Calculated properties

Task: estimate the GGA-PBE result for L10 iron palladium.
Answer: magnetic moment 1.65 μ_B/atom
In experiments on FePd (alloy, Fm-3m), the saturation moment per atom is 1.685 μB (magnetic induction).

Q: What does PET-OMat-S (machine-learned potential) give for Be2Os (P63/mmc)?
A: The volume per atom is 9.7 Å3/atom.

Task: estimate the GGA-PBEsol result for PbBr2 (Pnma) (on the lattice of PbCl2).
Answer: total (electronic + ionic) dielectric constant 26.0
When unstrained PbBr2 (C23, Pnma) is measured, the static permittivity is 30 (at 0.5 to 1 MHz).

Task: estimate the MACE-MPA-0 (machine-learned potential) result for trigonal Cu₂RhPt (P3m1, #156).
Answer: E_f 0.01 eV per atom

Q: What does WC give for tetragonal ordered Mg₀.₅Cd₀.₂₅Zn₀.₂₅O (P4/mmm, #123) (under biaxial strain of -1% in the (100) plane) (remark: doubtful: the gap is so narrow that the bands may be crossed or inverted)?
A: The theoretical smallest valence-to-conduction band gap at the same k-point is 2.324 eV.

Task: estimate the GGA-PBEsol result for Cd3Mg4O7 (Imm2).
Answer: E_f -1.94 eV per atom

Q: What does GGA-PBE give for monoclinic ordered Ge₁.₅Si₁.₅N₄ (Cc, #9) (under biaxial strain of -0.75% in the (001) plane)?
A: The volume per atom is 11.6 Å3/atom.

Task: estimate the GGA-PBE result for cubic CoTi (Pm3̄m, #221).
Answer: electronic density of states near the Fermi level (within about 0.2 eV) 0.908 states/eV per atom, average vF 3.449 10⁵ m/s, near-EF spin polarization 36.71 % and maximum local spin moment 0.894 μ_B

Task: estimate the rev-vdW-DF2 result for ScNbN2Br2 (P-6m2).
Answer: electronic density of states near the Fermi level (within about 0.2 eV) 0.756 states/eV per atom, Voigt–Reuss–Hill shear modulus 28.39 GPa, VRH Young's modulus 72.97 GPa, single-crystal elastic constant C11 184.1 GPa, single-crystal elastic constant C12 86.96 GPa and single-crystal elastic constant C13 21.45 GPa

Task: estimate the GGA-PBEsol result for hexagonal Nb₃Co₃GeSi₂ (P6̄, #174).
Answer: electronic density of states near the Fermi level (within about 0.2 eV) 0.831 states/eV per atom, near-EF spin polarization -10.39 % and maximum local spin moment 0.318 μ_B

Task: estimate the r2SCAN meta-GGA result for SnSi3O8 (P3) (at 1.5 GPa).
Answer: hole eff. mass (directional harmonic avg.) 2.329 m_0

Task: estimate the GGA-PBEsol result for rhombohedral AlGaMgO₄ (R3m, #160).
Answer: hole eff. mass (directional harmonic avg.) 1.042 m_0

Task: estimate the GW (G0W0 from PBE) result for β-disodium disulfide (P6₃/mmc, #194) (-0.5% uniaxial strain parallel to [0001]).
Answer: theoretical band-gap energy 2.89 eV

Task: estimate the GGA-PBEsol result for rhombohedral SrBi₂TiO₆ (R32, #155).
Answer: volume per atom 16.1 Å3/atom

Task: estimate the GGA-PBE result for rhombohedral ordered GaP₀.₆As₀.₄ (R3m, #160).
Answer: hole eff. mass (directional harmonic avg.) 0.147 m_0

Task: estimate the RPBE result for rhombohedral La₂WTe₆ (R3̄, #148) (at 1.5 GPa).
Answer: theoretical band-gap energy 0.00 eV

Task: estimate the GGA-PBEsol result for trigonal BeZnSeTe (P3m1, #156).
Answer: E_f -0.44 eV per atom

Q: What does PET-OMat-S+D3(BJ) (machine-learned potential) give for trigonal Cd₂MgSeTe₂ (P3m1, #156)?
A: The Voigt–Reuss–Hill shear modulus is 12.48 GPa, the VRH Young's modulus is 34.03 GPa, the single-crystal elastic constant C11 is 62.40 GPa, the single-crystal elastic constant C12 is 33.12 GPa, the single-crystal elastic constant C13 is 29.28 GPa and the single-crystal elastic constant C33 is 66.90 GPa.

Task: estimate the DFT-LDA result for rhombohedral BiSbTe₃ (R3m, #160) (+0.75% uniaxial strain parallel to [112̄0]) (remark: doubtful: the gap is so narrow that the bands may be crossed or inverted).
Answer: theoretical band-gap energy 0.03 eV

Q: What does GGA-PBEsol give for tetragonal BaSnZr₂O₆ (P4/mmm, #123)?
A: The theoretical smallest valence-to-conduction band gap at the same k-point is 3.087 eV.

Task: estimate the PBE+D3 result for trigonal Li₂Sr₂Mg₂O₅ (P3̄m1, #164).
Answer: volume per atom 11.9 Å3/atom

Q: What does MACE-MPA-0 (machine-learned potential) give for rhombohedral Zn₂HfSnO₆ (R3, #146) (under biaxial strain of +1.6% in the (101̄0) plane)?
A: The volume per atom is 12.2 Å3/atom.

Task: estimate the GGA-PBEsol result for tetragonal Hf₄CP₄ (I4/mmm, #139).
Answer: lattice parameter a 4.534 Å, cell parameter along the c axis 20.23 Å, D_calc 6.786 g/cm^3 and mean nearest-neighbor separation 2.419 Å

Q: What does SCAN give for wurtzite mercuric selenide (P6₃mc, #186) (remark: doubtful: it includes the strain energy of another functional's geometry)?
A: The E_f is -0.21 eV per atom.
Experimentally, HgSe (F-43m) has a formation enthalpy of -43.3 kJ/mol.

Q: What does DFT-LDA give for monoclinic VSnTe₄ (P2/m, #10) (+0.75% shear, axes [100] and [010])?
A: The magnetic moment is 0.00 μ_B/atom.

Task: estimate the GGA-PBEsol result for hexagonal TlGeN₂ (P6₃/mmc, #194) (at 1.5 GPa).
Answer: volume per atom 15.9 Å3/atom

Task: estimate the PET-OMat-S (machine-learned potential) result for rhombohedral YFe₃ (R3̄m, #166).
Answer: volume per atom 15.1 Å3/atom

Q: What does GGA-PBE give for a sheet of MoO3 (+1% uniaxial strain in its plane, at right angles to a shortest lattice vector, other dimensions held)?
A: The mean nearest-neighbor separation is 1.766 Å, the thickness excluding van der Waals radii is 6.354 Å, the distance from molybdenum to the closest atom in its first coordination shell is 1.680 Å and the maximum distance from Mo to its first-shell neighbors is 2.235 Å.

Q: What does GGA-PBEsol give for K4CdP2 (R-3m)?
A: The wavenumber of the lowest-lying optical phonon at the Brillouin zone centre (negative if imaginary) is 52.40 cm-1.

Q: What does r2SCAN meta-GGA give for cubic potassium fluoride (KF) (Fm3̄m, #225) (under biaxial strain of +1.6% in the (001) plane)?
A: The volume per atom is 19.3 Å3/atom.
As measured, unstrained KF (Fm-3m) has a volume of 19.11 Å³/atom (diffraction).

Q: What does r2SCAN meta-GGA give for tetragonal TiVO₄ (I4̄m2, #119) (initial space group Imm2) (remark: doubtful: it includes the strain energy of another functional's geometry)?
A: The E_f is -2.92 eV per atom.

Q: What does GGA-PBE give for cubic Mg₂PbZrO₆ (Fm3̄m, #225) (remark: doubtful)?
A: The hole eff. mass (directional harmonic avg.) is 1.698 m_0.